First-principles data

* KNb2O6Rb (P4/mmm): DFT (r2SCAN) theoretical band gap 1.90 eV
* manganese aluminum oxide spinel (Fd-3m), Bi at the Mn position (Bi_Mn), site fraction 1/8: r2SCAN+rVV10 total spin magnetic moment of the cell 4 μ_B, largest on-site spin moment 3.921 μ_B
* La2LuO6Y (Cm): MACE-MPA-0 (machine-learned potential) volume per atom 15.1 Å³ per atom
* zinc telluride (F-43m), Bi at the Te position (Bi_Te), site fraction 1/16: PET-OMat-S+D3(BJ) (machine-learned potential) substitution energy E_sub 1.79 eV
* MoReS4, neutral vacancy on the S sublattice (V_S) (next to 2 Mo and 1 Re) in a sheet, 36-atom supercell: DFT (LDA) E_vac − E_F 4.67 eV
* GeSi2N4 (Pm), O substituting for N (site 4 of 8), 1 in 16: PBE+D3(BJ) theoretical widest DOS gap near the Fermi level E_F 2.200 eV, theoretical ε(lowest unoccupied) − ε(highest occupied) 0.000 eV
* hcp strontium (P6_3/mmc): PET-OMAD-S (machine-learned potential) volume per atom 52.1 Å³ per atom; vs expt.: Sr (Fm-3m): volume 56.32 Å³/atom (diffraction)
* Hf2Zr2WC5 (R-3m), N substituting for C (next to 6 Zr), 6.67% N: DFT-PBE cell parameter a 3.255 Å, lattice parameter c 39.88 Å, ⟨d_NN⟩ (dopant site, 6-fold coordination) 2.325 Å, ΔV_atom/V_atom -0.434 %
* InGaSbBi (R3m), (11-20) surface, 6.8 Å film: DFT-PBEsol near-Fermi-level density of states (DOS, window half-width ≈ 0.2 eV) 0.126 states/eV per atom
* PtSn4 (Ccce): DFT-PBEsol cell parameter a 6.421 Å, unit cell dimension b 11.41 Å, lattice parameter c 6.380 Å, density 9.523 g/cm³, average nearest-neighbor distance ⟨d_NN⟩ 2.787 Å, smallest interatomic separation 2.787 Å; vs expt.: a = 6.418, b = 11.366, c = 6.384 Å (orthorhombic PtSn4, Ccce setting, diffraction refinement, on the paper's own axes)
* O6Sr2TiZr (Fm-3m): DFT-PBE (remark: doubtful: it includes the strain energy of another functional's geometry) excess enthalpy over a mechanical mixture of Pm-3m SrTiO3 and Pm-3m SrZrO3 1.668 meV atom⁻¹
* yttrium monoaluminate (R-3c): SCAN theoretical band gap 5.67 eV
* LaScNb2O8 (Cm): DFT (r2SCAN) (remark: doubtful) electron effective mass 1.47 m_0
* SSe4Sn5 (R-3m), (11-20) face, 4.2 Å thick film: DFT (LDA) CBM depth below vacuum 3.79 eV
* Sn2AsBr (Pmn21), sheet, 1 layer: rev-vdW-DF2 formation energy per atom -0.36 eV/atom
* GePdPtSi (Pmc2_1), neutral vacancy on the Ge sublattice (V_Ge), 32 atoms per supercell, pure elements as reference: DFT (r2SCAN) defect formation energy 0.66 eV
* Ga2AlSb3 (Imm2), (100) surface, 4.3 Å film: DFT-PBEsol CBM depth below vacuum 3.85 eV
* CHfN3Zr3 (Amm2): DFT-PBE (remark: doubtful) formation energy per atom -1.60 eV/atom
* BaGe4Rh4Sr (C2/m), neutral vacancy on the Ge sublattice (V_Ge) (site 1 of 2), 30 atoms per supercell, pure elements as reference: WC (remark: doubtful: it includes the strain energy of another functional's geometry) defect formation energy 2.99 eV
* C54 titanium digermanide (Fddd), Ta at the Ti position (Ta_Ti), doped with 25% tantalum: DFT-PBEsol near-Fermi-level density of states (DOS, window half-width ≈ 0.4 eV) 0.322 states/eV per atom
* PdPt3Si4 (Pm): PBEsol+SOC near-Fermi-level density of states (DOS, window half-width ≈ 0.4 eV) 0.263 states/eV per atom
* trilithium antimonide (Pm-3m), neutral vacancy on the Li sublattice (V_Li) (site 1 of 2), in the lithium-rich limit, using a cell of 32 atoms: MACE-MPA-0 (machine-learned potential) defect formation energy 1.00 eV
* BiLi5 (R32), (10-10) face, 4.5 Å thick film: DFT-PBE E_vac − E_F 2.88 eV
* Mo3NaSe3 (P6_3/m), (0001) face, 8.9 Å thick film: PW91 (remark: doubtful: the gap is so narrow that the bands may be crossed or inverted) theoretical min. direct gap 0.062 eV
* GaInP2 (P3m1), (11-20) face, 6.1 Å thick film: DFT-PBE CBM depth below vacuum 4.40 eV
* SeTe (P3_221), +1.6% biaxial strain in the (0001) plane: r2SCAN+D3(BJ) theoretical widest DOS gap near the Fermi level E_F 0.344 eV, theoretical ε(lowest unoccupied) − ε(highest occupied) 0.344 eV; vs expt.: unstrained Se0.5Te0.5 (alloy, P3121): optical gap 0.75 eV (approximate, nominal composition, optical absorption)
* L12 Au3Ni (Pm-3m), (111) surface, 11.5 Å film: PET-OMAD-S (machine-learned potential) surface energy per unit area 1.16 J/m2
* molybdenum (Im-3m), (001) face, 6.3 Å thick film: DFT (LDA) near-Fermi-level density of states (DOS, window half-width ≈ 0.2 eV) 1.298 states/eV per atom
* InN4Y3 (I4/mmm): DFT (r2SCAN) cell parameter a 4.856 Å, lattice parameter c 9.653 Å
* AgIn2NiPd (P3m1), (11-20) face, 8.7 Å thick film: DFT-PBEsol average nearest-neighbor distance ⟨d_NN⟩ 2.623 Å, z_max − z_min of the slab's atomic positions 6.853 Å, smallest interatomic separation 2.521 Å
* Sn2STe2Se (P2/m): PBE+D3(BJ) average distance d_avg from Se to the 3 nearest atoms 2.761 Å, average distance d_avg from Te to the 3 nearest atoms 2.927 Å
* GeSSe (P3m1), free-standing 2D crystal, thickness 1 layer: DFT (LDA) (remark: doubtful) E_vac − E_F 5.67 eV